{"formula": "alpha-zirconium monosilicide", "sg": "Pnma, #62", "xc": "r²SCAN", "elongation of the equilibrium crystal shape": 1.13, "flatness of the crystal's equilibrium form": 1.05, "dominant facet family's share of the equilibrium crystal shape (ECS) area [%]": 35, "Wulff-averaged surface energy [J/m2]": 1.77, "ΔE_f (5 nm particle) [eV per atom]": -0.726, "Wulff shape sphericity Ψ": 0.92}
{"formula": "epsilon1-copper germanide (001) surface", "sg": "Pmmn, #59", "xc": "PET-MAD, on structures that it relaxed and DFT didn't", "remark": "on (001), next to Cu", "activation energy for H₂S* dissociation (ML potential energies and geometries) [eV]": 0.47, "transition-state energy for H₂S dissociation (MLIP energies and geometries) [eV]": -0.05}
{"formula": "In₂AgSbTe₂", "sg": "Cm, #8", "case": "carriers: holes", "xc": "HSE06 with spin-orbit coupling where it matters, at 300 K", "density of states effective mass of holes calculated with the HSE06 hybrid functional [m0]": 0.32}
{"formula": "CdZn4Te5", "sg": "P3m1", "case": "P on Te's site", "xc": "r2SCAN+rVV10, against HSE06's band edges", "acceptor level above the VBM [eV]": 0.31, "deepest defect level measured from the nearest band edge [eV]": 0.31}
{"formula": "SnFe₅", "sg": "P-3m1, #164", "xc": "r2SCAN with spin-orbit coupling in second variation", "MAE per unit volume K from r2SCAN [MJ/m³]": 1.21, "E_MCA per magnetic atom from r2SCAN [meV]": 0.119, "orbital magnetic moment of the most magnetic atom (r2SCAN) [Bohr magnetons]": 0.062}
{"formula": "Hf₃GeO₈", "sg": "I-42m, #121", "case": "Naᵢ", "xc": "the study of a defect (r2SCAN, against HSE06's band edges)", "E_form (mid-gap Fermi level, growth conditions favoring the defect) [eV]": 3.30, "interstitial formation energy at mid-gap (elemental reference) [eV]": 1.54}
{"formula": "Bi7NbSi8O28", "sg": "P1", "xc": "r²SCAN", "remark": "the magnetic order is undecided", "highest magnetic moment on any atom [Bohr magnetons]": 0.93, "magnetic polarization J [T]": 0.04, "magnetic energy difference ΔE = E_other − E_FM (lowest-energy other order) [meV per magnetic atom]": 0.0}
{"formula": "indium oxyhydroxide", "sg": "Pmn2₁, #31", "xc": "r²SCAN", "volume [Å^3/atom]": 10.0, "observed": "volume 9.80 Å³/atom (diffraction)"}